DFT (r2SCAN) gives orthorhombic Ru3PtNi2 [Pmma] a density of states within about 0.4 eV of the Fermi energy of 1.385 states/eV per atom.
MS-B86bl predicts that monoclinic Sn4Se3S2 [Cm] has a density of states within about 0.4 eV of the Fermi energy of 0.402 states/eV per atom.
mBEEF predicts that scandium at the niobium position (Sc(Nb)) in rock-salt NbC [Fm-3m] (1 in 16) has a density of states within about 0.4 eV of the Fermi energy of 0.346 states/eV per atom.
TM predicts that potassium at the lanthanum position (K(La)) in tetragonal LaYIn6 [P4/mmm] (1 in 4) has a density of states within about 0.4 eV of the Fermi energy of 0.477 states/eV per atom.
optB88-vdW gives Ti3Ta2NbRu6 [P-3m1] a density of states within about 0.4 eV of the Fermi energy of 1.123 states/eV per atom.
hybrid DFT (HSE06) predicts that neutral antisite platinum on the magnesium sublattice (Pt(Mg)) in trigonal Mg3Y3PtCuZn [P3] (27-atom cell) has a density of states within about 0.4 eV of the Fermi energy of 0.631 states/eV per atom.
AM05+SOC gives tetragonal Sc4ZrTaCo6 [I4/mmm] a density of states within about 0.4 eV of the Fermi energy of 0.793 states/eV per atom, a maximum atom-resolved spin moment of 0.603 μ_B and a maximum on-site orbital magnetic moment (absolute value) of 0.035 μ_B.
DFT (PBEsol) predicts that triclinic Zn4InGaMg2 [P-1] (remark: doubtful: it relaxed to a cell whose proportions differ from the given one's by over 8%) has a density of states within about 0.4 eV of the Fermi energy of 0.330 states/eV per atom and a mixing energy relative to Zn2GaMg and Zn2InMg in the C2/m structure of 4.873 meV atom⁻¹.
DFT (PBEsol) gives a neutral Os vacancy in Sr2TiOsO6 [Fm-3m] (40-atom cell) a density of states within about 0.4 eV of the Fermi energy of 0.452 states/eV per atom.
r2SCAN+SOC gives lead at the tantalum position (Pb(Ta)) in 1T-TaS2 (25% Pb) a density of states within about 0.4 eV of the Fermi energy of 0.294 states/eV per atom.
DFT (PBEsol) gives a neutral Ga-on-Si antisite (5-fold site) in La2Ir4GaSi3 [P-4m2] (30-atom cell) a density of states within about 0.4 eV of the Fermi energy of 0.551 states/eV per atom.
DFT (PBEsol) gives a neutral Cu vacancy in Ba2IrCu [R3m] (28-atom cell) a density of states within about 0.4 eV of the Fermi energy of 0.673 states/eV per atom.
DFT (PBEsol) gives cubic MoFe4Pt [F-43m] (remark: doubtful) a density of states within about 0.4 eV of the Fermi energy of 0.781 states/eV per atom, a spin polarization ratio near the Fermi energy of -2.89 % and a maximum atom-resolved spin moment of 1.696 μ_B.
hybrid DFT (HSE06) gives carbon at the nitrogen position (C(N)) (site 1 of 5) in trigonal InAl5N5As [P3m1] (1 in 15) a density of states within about 0.4 eV of the Fermi energy of 0.048 states/eV per atom.
r2SCAN+SOC gives calcium at the yttrium position (Ca(Y)) in cubic Mg4LaY [F-43m] (1 in 8) a density of states within about 0.4 eV of the Fermi energy of 0.899 states/eV per atom.
BEEF-vdW predicts that a neutral N interstitial in MgTi4N5 [Immm] (50-atom cell) has a density of states within about 0.4 eV of the Fermi energy of 0.310 states/eV per atom.
WC gives tetragonal Ta4N5 [I4/m] a density of states within about 0.4 eV of the Fermi energy of 0.199 states/eV per atom.
DFT (LDA) gives neutral interstitial hydrogen (H(i)) in hexagonal Y10Sn3As3 [P-62m] (32-atom cell) a density of states within about 0.4 eV of the Fermi energy of 0.727 states/eV per atom.
DFT (LDA) predicts that hexagonal ScZrSi [P-62m] has a density of states within about 0.4 eV of the Fermi energy of 1.104 states/eV per atom.
rMS-RPBEl predicts that bismuth at the antimony position (Bi(Sb)) in trigonal BaLaPd2Sb2 [P-3m1] (1 in 8) (remark: doubtful) has a density of states within about 0.4 eV of the Fermi energy of 0.463 states/eV per atom.
AM05 predicts that tin at the ruthenium position (Sn(Ru)) in orthorhombic RuB2 (1 in 8) has a density of states within about 0.4 eV of the Fermi energy of 0.323 states/eV per atom.
DFT (PBEsol) predicts that scandium at the niobium position (Sc(Nb)) in A15 Nb3Ge (16.7% Sc) has a density of states within about 0.4 eV of the Fermi energy of 1.137 states/eV per atom.
DFT (r2SCAN) gives Fe2PtCo6 [C2/m] a density of states within about 0.4 eV of the Fermi energy of 0.778 states/eV per atom, a spin polarization ratio near the Fermi energy of -67.74 % and a maximum atom-resolved spin moment of 2.947 μ_B.
DFT (PBEsol) gives a neutral missing cobalt atom (V(Co)) in tetragonal LaIrCoSi2 [I-4m2] (25-atom cell) a density of states within about 0.4 eV of the Fermi energy of 0.539 states/eV per atom.
DFT (PBEsol) gives Fe7InC2 [Fm-3m] a density of states within about 0.4 eV of the Fermi energy of 1.067 states/eV per atom, a spin polarization ratio near the Fermi energy of -46.64 %, a Hill shear modulus of 67.93 GPa, a polycrystalline Young's modulus (Hill) of 186.5 GPa, an elastic stiffness constant C11 of 412.1 GPa and an elastic stiffness constant C12 of 161.2 GPa.
WC predicts that orthorhombic Mn3AlB4 [Pmmm] has a density of states within about 0.4 eV of the Fermi energy of 0.507 states/eV per atom, a spin polarization ratio near the Fermi energy of 12.77 % and a maximum atom-resolved spin moment of 1.592 μ_B.
rev-vdW-DF2 gives neutral antisite strontium on the magnesium sublattice (Sr(Mg)) (next to 8 Mg, 2 Sr and 2 Zn) in orthorhombic SrMg4Zn [Pmma] (24-atom cell) a density of states within about 0.4 eV of the Fermi energy of 0.509 states/eV per atom.
DFT (PBEsol) predicts that neutral antisite platinum on the scandium sublattice (Pt(Sc)) in rhombohedral Mg2Sc2Pt3 [R-3m] (49-atom cell) has a density of states within about 0.4 eV of the Fermi energy of 0.455 states/eV per atom.
DFT (r2SCAN) gives scandium at the molybdenum position (Sc(Mo)) in AlB2-type MoB2 (1 in 8) a density of states within about 0.4 eV of the Fermi energy of 0.412 states/eV per atom.
DFT (r2SCAN) predicts that FeGe2 [I4/mcm] has a density of states within about 0.4 eV of the Fermi energy of 0.400 states/eV per atom, a spin polarization ratio near the Fermi energy of -5.73 % and a maximum atom-resolved spin moment of 2.006 μ_B. Measurements on it find an ordered moment of 1.2 μB (for Fe).
HSE03 predicts that cadmium at the aluminum position (Cd(Al)) (7-fold site) in orthorhombic SrZn2Al5 [Immm] (1 in 20) has a density of states within about 0.4 eV of the Fermi energy of 0.238 states/eV per atom.
GFN1-xTB (tight binding) gives monoclinic Ge5Si2C [Cm] a density of states within about 0.4 eV of the Fermi energy of 0.102 states/eV per atom.